Computed values

crystal, symmetry, system, method, remark, result, experimental value
Sc3AlN, Cmmm, -, optB86b-vdW, -, density of states within about 0.2 eV of the Fermi energy 0.561 states/eV per atom, -
rhombohedral boron monoselenide (BSe), R-3m, (0001)-plane biaxial strain: +1.6%, r²SCAN+D4, -, theoretical band gap Eg 1.96 eV, -
tetragonal Al3InSb4, I-42m, -, r²SCAN, -, volume 30.8 Å3/atom, -
Sc2CH2, P-3m1, on the lattice of Sc2CF2, r²SCAN+D3(BJ), without LO-TO splitting, top zone-centre optical mode 982 cm^-1, -
Mo2PdIr5, Amm2, -, PBEsol, -, volume 14.3 Å3/atom, -
Ti4AsInN2, P-6m2, -, PET-OMat-S (machine-learned potential), without LO-TO splitting, top zone-centre optical mode 545 cm^-1, -
rhombohedral potassium azide (KN3), R-3m, -, PBEsol, without LO-TO splitting, top zone-centre optical mode 2133 cm^-1, KN3 (I4/mcm): highest zone-centre phonon = 2002 cm⁻¹ (infrared)
SrPb4S5, Immm, -, MACE-MPA-0 (machine-learned potential), -, ΔEf -0.86 eV per atom, -
monoclinic Au2Cs3RbSb2, Pm, -, r²SCAN, -, lowest ω_opt(Γ) (< 0 if imaginary) 22.53 cm^-1; average ε∞ 6.405; polarization-averaged long-wavelength refractive index 2.531, -
InScAl3N5, R3m, -, r²SCAN, -, volume 12.2 Å3/atom, -
monoclinic AlGeSi2, Cm, -, HSE06, -, ΔEf 0.30 eV per atom, -
half-Heusler lithium zinc arsenide, -, at p = 1.5 GPa, PBEsol, without LO-TO splitting, top zone-centre optical mode 344 cm^-1, -
hexagonal ZnZr5, P-62m, -, optB86b-vdW, -, volume 21.3 Å3/atom, -
monoclinic Cd4SSe3, Pm, (001)-plane biaxial strain: -1.6%, HSE06, without LO-TO splitting, top zone-centre optical mode 267 cm^-1, -
trigonal BiIn2P, P3m1, -, MACE-MPA-0 (machine-learned potential), -, ΔEf -0.04 eV per atom, -
cubic CaF6Pd, Fm-3m, (111)-plane biaxial strain: +3%, PBEsol, -, volume 17.8 Å3/atom, unstrained CaF6Pd (R-3): volume = 14.18 Å³/atom (diffraction)